NbMo$_2$ in I4/mmm by r²SCAN => bulk elastic modulus 240 GPa
BaPb3Se4 in Pm-3m by GGA-PBEsol => average electron effective mass 0.12 m₀
cubic NbC, +1.2% uniaxial strain along [110] by GGA-PBEsol (remark: without LO-TO splitting) => maximum zone-center phonon frequency (no LO-TO splitting) 546 cm-1; vs experiment: unstrained NbC (Fm-3m): zone-centre TO phonon = 567 cm⁻¹ (zone-centre optical mode, TO and LO not distinguished)
TaB$_2$ in P6/mmm, on the lattice of HfB2 by GGA-PBEsol => theoretical electronic band gap 0.00 eV; vs experiment: unstrained TaB2 (P6/mmm): band gap = 0 eV (metallic, no gap)
WMo$_2$Ru in Fm$\bar{3}$m by GGA-PBE => elastic modulus C$_{44}$ 110.3 GPa, isotropic Poisson ratio (VRH) 0.351, longitudinal sound speed in the polycrystalline material 5.522 km s⁻¹, polycrystalline shear wave velocity 2.643 km s⁻¹, Debye temperature from elastic wave velocities 354.9 K
Zr$_2$Ni in I4/mcm by r²SCAN => theoretical electronic band gap 0.00 eV; vs experiment: band gap = 0 eV (a metal, no gap)
zinc blende CdTe, +2.4% uniaxial strain along [110] by r²SCAN+D3(BJ) => theoretical electronic band gap 1.13 eV; vs experiment: unstrained CdTe (F-43m): band gap = 1.5 eV (bulk)
ZrSc3N4 in Pm-3m by GGA-PBEsol => bulk elastic modulus 232 GPa
YAlN$_2$ in P3m1, +2% biaxial strain in the (0001) plane by HSE06@PBE => theoretical electronic band gap 2.89 eV
YPtSb in F-43m by GW (G0W0 from PBE) => theoretical electronic band gap 0.69 eV; vs experiment: band gap = 0.16 eV (high-temperature resistivity)
Ag in Fm$\bar{3}$m, -0.75% biaxial strain in the (001) plane by PBEsol+SOC => theoretical electronic band gap 0.00 eV; vs experiment: unstrained Ag (Fm-3m): band gap = 0 eV (a metal, no gap)
W$_2$Mo in P$\bar{3}$m1 by GGA-PBEsol => length of lattice vector a 4.451 Å, lattice parameter c 2.724 Å, calculated density 16.47 g cm⁻³, average nearest-neighbor distance 2.724 Å
TiNi$_2$Ga in Fm$\bar{3}$m, on the lattice of TiNi2Sn by DFT-LDA => magnetic moment per atom 0.00 μB per atom
B1 MgS, -1% biaxial strain in the (001) plane by RPBE => average electron effective mass 0.35 m₀
CrB-type NiB, at 3 GPa by GGA-PBEsol => largest Ni–ligand distance in the first coordination shell 2.142 Å, relative change in volume ΔV/V$_0$ -1.033 %
D022 TiAl$_3$ in I4/mmm by GGA-PBEsol => phonon-limited basal-plane resistivity at 300 K 9.730 micro-ohm cm, phonon-induced electrical resistivity in the c direction at 300 K 10.49 micro-ohm cm, electron-phonon mass enhancement parameter λ 0.161, mean free path l$_e$ of conduction electrons at 300 K 15.33 nm; vs experiment: TiAl3 (I4/mmm): resistivity = 20 μΩ cm (film, approximate value)